Calculated properties

Q: What does MACE-MPA-0 (machine-learned potential) give for Pd₃Si (I4̄, tetragonal)?
A: The incompressibility is 160 GPa.

Q: What does GGA-PBEsol give for ZrSe3 (P21/m)?
A: The DOS within ~0.4 eV of E_F is 0.139 states/eV per atom.

Q: What does GGA-PBEsol give for the BaLaNO (100) surface (Pca2₁, orthorhombic) (film 11.1 angstroms in thickness)?
A: The calculated E_g is 0.75 eV.

Q: What does vdW-DF-cx give for TaW₇ (P4̄m2, tetragonal)?
A: The calculated E_g is 0.00 eV.

Task: estimate the r²SCAN+rVV10 result for a neutral Fe monovacancy (site 1 of 2) in FeNi₂ (P6̄2m, hexagonal) (supercell size: 27 atoms, chemical potential limit: Fe-rich).
Answer: defect formation enthalpy ΔH_f 1.48 eV

Q: What does r²SCAN+SOC give for an I-on-Se substitution (next to 1 Cd, 2 Pb and 3 Sn) in PbCdSn₂Se₄ (P2/m, monoclinic) (on 1 of 16 sublattice sites) (remark: doubtful: it includes the strain energy of another functional's geometry)?
A: The substitutional energy is 0.63 eV.

Q: What does GGA-PBEsol give for a Re-on-vanadium substitution in α-Cu₃V₂O₈ (P1̄, triclinic) (on 1 of 4 sublattice sites)?
A: The DOS within ~0.4 eV of E_F is 0.360 states/eV per atom, the spin polarization P close to the Fermi level is -33.21 %, the total spin moment per cell is 2.021 Bohr magnetons and the maximum spin magnetic moment on a single atom is 0.468 Bohr magnetons.

Q: What does N12 give for the Zr₂Al₃ (100) surface (Fdd2, orthorhombic) (film 4.8 angstroms in thickness) (remark: doubtful: it includes the strain energy of another functional's geometry)?
A: The surface formation energy is 2.03 J/m².

Q: What does r²SCAN give for a Cd-on-Ag substitution (site 1 of 2) in Ag₂HgGeTe₄ (I4̄, tetragonal) (on 1 of 8 sublattice sites)?
A: The cell parameter a is 6.455 Å, the c-axis length is 12.57 Å, the ⟨d_NN⟩ (dopant site, 4-fold coordination) is 2.842 Å and the relative change in mean atomic volume is 1.255 %.

Task: estimate the r²SCAN result for a neutral O vacancy (site 2 of 2) in SrLaAs2O8 (I-4) (24-atom cell).
Answer: average outward relaxation of the first-neighbor shell around the defect 0.937 Å and largest displacement of a host atom 0.954 Å

Task: estimate the WC result for a Cd-on-In substitution in Y₃Rh₂AuIn₃ (P6̄2m, hexagonal) (11.1% Cd doping).
Answer: DOS within ~0.4 eV of E_F 0.637 states/eV per atom

Task: estimate the HSE06 result for a Bi-on-Y substitution in YTaN₂ (Pnma, orthorhombic) (on 1 of 8 sublattice sites).
Answer: substitutional energy 6.83 eV

Task: estimate the r²SCAN+D3(BJ) result for Br substituting for S (site 5 of 5) in Sn4S5SeTe2 (Pm) (1 in 10).
Answer: DOS within ~0.4 eV of E_F 0.238 states/eV per atom

Task: estimate the r²SCAN result for a neutral Pb vacancy in Pb2CoTeO6 (C2/m) (30-atom cell, from the pure elements).
Answer: defect formation enthalpy ΔH_f 3.33 eV

Q: What does GGA-PBEsol give for Rh4As4TeSe3 (R3)?
A: The electron band mass is 0.45 m0.

Task: estimate the r²SCAN result for a neutral Zn vacancy (site 2 of 3) in MgZn3S3Te (Pm) (32-atom cell) (remark: doubtful).
Answer: total spin moment per cell 0.218 Bohr magnetons and maximum spin magnetic moment on a single atom 0.058 Bohr magnetons

Q: What does r²SCAN give for Pt substituting for Sn in RuSn2 (I4/mcm) (1 in 16)?
A: The DOS within ~0.4 eV of E_F is 0.607 states/eV per atom.

Task: estimate the GW (G₀W₀@PBEsol) result for Cs2TeCl4I2 (I4/mmm).
Answer: calculated minimum direct band gap 3.513 eV

Task: estimate the optB86b-vdW result for S substituting for Te in PdTeI (P42/mmc) (1 in 8) (remark: doubtful: it includes the strain energy of another functional's geometry).
Answer: substitutional energy 0.14 eV

Task: estimate the HSE06+D3(BJ) result for a neutral S self-interstitial in Sn₅S₆Se₄ (P3̄m1, trigonal) (supercell of 45 atoms).
Answer: calculated widest gap in the density of states around E_F 0.981 eV and calculated HOMO-LUMO energy gap ΔE_HL 0.981 eV
Measurements on undoped SnS1.2Se0.8 (alloy, P-3m1) find a band gap of 1.71 eV (300 K, piezoreflectance).

Q: What does r²SCAN give for a neutral Y interstitial in Y5Sc3 (P4mm) (32-atom cell, Y-rich)?
A: The defect formation enthalpy ΔH_f is 1.28 eV.

Q: What does OFR2 give for neutral C at an interstitial site in V₃Pd₂ (I4/mmm, tetragonal) (25-atom supercell, referenced to the pure elements) (remark: doubtful: it includes the strain energy of another functional's geometry)?
A: The defect formation enthalpy ΔH_f is -0.42 eV.

Q: What does r²SCAN give for a Pb-on-vanadium substitution in fergusonite YVO₄ (on 1 of 4 sublattice sites)?
A: The total spin moment per cell is 0.999 Bohr magnetons and the maximum spin magnetic moment on a single atom is 0.181 Bohr magnetons.

Q: What does MVS give for a Fe-on-Cr substitution in β-Cr₂N (P3̄1m, trigonal) (16.7% Fe doping) (remark: doubtful)?
A: The DOS within ~0.4 eV of E_F is 0.786 states/eV per atom, the spin polarization P close to the Fermi level is -33.06 %, the total spin moment per cell is 0.839 Bohr magnetons and the maximum spin magnetic moment on a single atom is 2.753 Bohr magnetons.

Task: estimate the r²SCAN+rVV10 result for a Cu-on-Pt substitution in Rh₇Pt (Fm3̄m, cubic) (on 1 of 4 sublattice sites).
Answer: substitutional energy 0.53 eV

Q: What does HSE06 give for SmPdZn (P6̄2m, hexagonal)?
A: The DOS within ~0.2 eV of E_F is 0.872 states/eV per atom, the spin polarization P close to the Fermi level is 56.51 % and the maximum spin magnetic moment on a single atom is 5.492 Bohr magnetons.

Q: What does r²SCAN+D3(BJ) give for a neutral C interstitial in Ti3GeN (Cmcm) (30-atom cell, from the pure elements)?
A: The defect formation enthalpy ΔH_f is 1.71 eV.

Task: estimate the PET-OMAD-S (machine-learned potential) result for Cu₂HPS₄ (P1, triclinic).
Answer: incompressibility 50 GPa

Task: estimate the rMS-RPBEl result for Pt₅Cu₃ (R3̄m, rhombohedral).
Answer: DOS within ~0.4 eV of E_F 0.776 states/eV per atom

Q: What does HSE06 give for a Sb-on-Al substitution in Ti₂AlC MAX phase (P6₃/mmc, hexagonal) (on 1 of 8 sublattice sites)?
A: The substitutional energy is -0.51 eV.

Task: estimate the GGA-PBEsol result for a Fe-on-Cu substitution in Y₄RuCu₂Zn (R3̄m, rhombohedral) (on 1 of 8 sublattice sites).
Answer: substitutional energy 0.94 eV

Q: What does GGA-PBEsol give for the (010) surface of Ti3C2N (Immm) (10.6 Å film)?
A: The DOS within ~0.2 eV of E_F is 0.210 states/eV per atom.